When orthorhombic Ba$_{4}$Sb$_{4}$S$_{11}$ in Pnnm, orthorhombic is calculated with r2SCAN+rVV10, the computed band gap E$_{g}$ is 1.68 eV.
When monoclinic Ag$_{8}$Hg$_{3}$PdSn$_{4}$Se$_{16}$ in Cm, monoclinic is calculated with HSE06, the computed band gap E$_{g}$ is 0.45 eV.
We ran HSE06 on CaGe(PO4)2 in C2/c and found that its computed band gap E$_{g}$ is 6.51 eV.
We ran r2SCAN+rVV10 on Sc2PtSi in Amm2 and found that its computed band gap E$_{g}$ is 0.00 eV.
When monoclinic RbAg$_{2}$CuTe$_{2}$ in C2/m, monoclinic is calculated with HSE06, the computed band gap E$_{g}$ is 1.12 eV.
When CaSn2O5 in Cmcm is calculated with HSE06, the computed band gap E$_{g}$ is 3.29 eV.
When trigonal CuScS$_{2}$ in P3m1, trigonal is calculated with DD-r2SCANH with spin-orbit coupling, the computed band gap E$_{g}$ is 1.77 eV. Experimentally, it has a band gap of 2.05 eV (powder, diffuse reflection spectroscopy).
We ran HSE06 on tetragonal Cs$_{3}$MgF$_{5}$ in P4/mmm, tetragonal and found that its computed band gap E$_{g}$ is 7.83 eV.
When monoclinic Ag$_{2}$CuCoO$_{4}$ in P2/m, monoclinic is calculated with PBE0, the computed band gap E$_{g}$ is 1.51 eV.
When monoclinic Sr$_{7}$CrTi$_{6}$Ir$_{2}$O$_{24}$ in Cm, monoclinic is calculated with HSE06, the computed band gap E$_{g}$ is 1.38 eV.
When orthorhombic AsS in Pbcn, orthorhombic is calculated with HSE06, the computed band gap E$_{g}$ is 1.21 eV. In experiments on AsS (realgar, P21/c), the optical gap is 2.4 eV (photoconductivity).
When Ca2Bi2O5 in P-1 is calculated with DD-RSH-CAM with spin-orbit coupling, the computed band gap E$_{g}$ is 4.59 eV.
We ran HSE06 on monoclinic Ti$_{5}$MoN$_{6}$ in C2/m, monoclinic and found that its computed band gap E$_{g}$ is 0.00 eV.
When tetragonal CdIn$_{2}$GeN$_{4}$ in I-42m, tetragonal is calculated with DD-r2SCANH with spin-orbit coupling, the computed band gap E$_{g}$ is 1.22 eV.
When Y6BiSe3 in P21/m is calculated with HSE06, the computed band gap E$_{g}$ is 0.00 eV.
We ran G0W0 with spin-orbit coupling on tetragonal CdBeSe$_{2}$ in I-42d, tetragonal and found that its computed band gap E$_{g}$ is 3.14 eV.